PBEsol+DMFT run on LaNiBi (F-43m), neutral Bi vacancy, 24 atoms/cell finished: largest screened d-shell local moment in the paramagnetic phase = 0.018 Bohr magnetons, max. instantaneous d moment = 0.964 Bohr magnetons
r²SCAN run on Ca3RhCu (Pmmn) (remark: doubtful) finished: near-Fermi-level density of states (DOS, window half-width ≈ 0.2 eV) = 0.506 states/eV per atom
PBEsol run on InCrO₃ (Pnma), (100) surface plane, d_slab = 8.0 Å (remark: not the ground state) finished: net spin moment = 0.59 Bohr magnetons per atom
MACE-MPA-0 (machine-learned potential) run on Mn2Ni3Cu (P4/mmm) finished: cell volume per atom = 12.2 Å^3/atom
r²SCAN run on AuGa (Pnma) finished: cell length a = 6.110 angstrom, unit-cell edge length b = 3.656 angstrom, c lattice constant = 6.353 angstrom [experiment: a = 6.267, b = 3.421, c = 6.397 Å (diffraction, on the paper's own axes)]
HSE06 run on MgGa3 (I4/mmm), Li substituting for Ga (site 1 of 2), 6.67% Li finished: near-Fermi-level density of states (DOS, window half-width ≈ 0.4 eV) = 0.320 states/eV per atom
r²SCAN run on Sr6AlGa3As8 (P1) finished: m_h* (harmonic average over directions) = 0.283 m_e, mixing energy relative to Sr₃Ga₂As₄ and Sr₃Al₂As₄ in the C2/c structure = 0.274 meV atom⁻¹
PBEsol run on ScZrRuCo (P4mm), La substitutional on Sc, 1 in every 8 substituted finished: substitution energy E_sub = 1.60 eV
r²SCAN run on GaAl₂C (P6₃/mmc), (10-10) surface plane, d_slab = 7.9 Å (remark: doubtful) finished: work function = 4.22 eV
HSE06 run on gahnite (zinc aluminate), Cd substitutional on Zn, 1 in every 8 substituted finished: computed largest energy gap near the Fermi level = 5.731 eV, computed energy separation between the highest filled and lowest empty states = 5.731 eV
rVV10 run on CrS₂ (chromium disulfide) (R3m), isolated sheet, layer count 1 finished: effective mass of electrons = 0.91 m_e
r²SCAN run on MoPt₂ (C2/m) finished: computed band gap E_g = 0.00 eV
rev-vdW-DF2 run on TiMo3Se2Te6 (P3m1), neutral Se vacancy (next to 3 Ti), 36-atom cell, from the pure elements (remark: doubtful: a reported test of magnetic order or of stability may not show what is said of it) finished: energy of formation = 1.15 eV
r²SCAN run on Pd8Au3, (100) film, about 8 Å thick ({510} on the underlying cubic axes) finished: work function = 5.00 eV
r²SCAN run on K₆InTe₄Cl (P6₃mc) finished: ΔH_f = -1.34 eV/atom
PBEsol run on Nb₆RuAu (Pm-3), Ag substitutional on Ru, 1 in every 4 substituted finished: near-Fermi-level density of states (DOS, window half-width ≈ 0.4 eV) = 0.925 states/eV per atom
HSE06 run on Ni₃PtSi₄Ge₄ (I4/mmm) (remark: doubtful: it includes the strain energy of another functional's geometry) finished: ΔH_f = -0.29 eV/atom
PET-OMAD-S+D3(BJ) (machine-learned potential) run on Bi₄S₂TeSeCl₄ (Cm) finished: ΔH_f = -0.70 eV/atom
HSE12 run on HfZrSnS₆ (R3), isolated sheet, layer count 1 finished: EA = 5.60 eV
r²SCAN run on Ca2LaFe3O9 (P-3m1) finished: net spin moment = 0.78 Bohr magnetons per atom
LDA run on NiAgCu₂Al₆ (Cm) finished: near-Fermi-level density of states (DOS, window half-width ≈ 0.2 eV) = 0.263 states/eV per atom
PBEsol run on Ni6Co2Cu3Al (Immm) finished: average distance from Co to its 12 nearest neighbors = 2.473 angstrom
PET-MAD-S 1.6 (machine-learned potential) run on HfMo3S4Te2Se2 (Cm) finished: bulk modulus K = 55 GPa
r2SCAN+rVV10 run on Ba₅V₅O₁₄ (P-3m1) finished: ΔH_f = -3.04 eV/atom
HSE06 run on Na2IrF6 (P-31m), neutral F vacancy, 27-atom cell (remark: doubtful) finished: computed largest energy gap near the Fermi level = 1.550 eV
r²SCAN run on Nb3Bi (Pm-3n), Sn substituting for Bi, 1 in 8 finished: near-Fermi-level density of states (DOS, window half-width ≈ 0.4 eV) = 0.728 states/eV per atom
HSE06 run on CrSbS₃ (chromium antimony trisulfide) (Pnma) finished: net spin moment = 0.60 Bohr magnetons per atom
SOGGA run on Li₃PSe₄ (lithium tetraselenophosphate) (Pmn2₁) finished: cell volume per atom = 22.4 Å^3/atom
r2SCAN+SOC run on Hf₃ZrNb₂N₆ (P-6m2), neutral Hf-on-Zr antisite, 48 atoms/cell finished: near-Fermi-level density of states (DOS, window half-width ≈ 0.4 eV) = 0.325 states/eV per atom
PBEsol run on Ti6RuFe (I4/mmm) (remark: without LO-TO splitting) finished: maximum zone-center phonon frequency (no LO-TO splitting) = 304 cm^-1
HSE06 run on IrZnGa4 (I4/mcm), neutral Ga-on-Ir antisite, 24-atom cell, from the pure elements (remark: doubtful: it includes the strain energy of another functional's geometry) finished: energy of formation = 2.02 eV
HSE06 run on CuBiO₃, (001) surface slab, ~13 Å thick, indexed on the ordered crystal's axes, outermost Bi replaced by P finished: ionization potential (IP) = 7.48 eV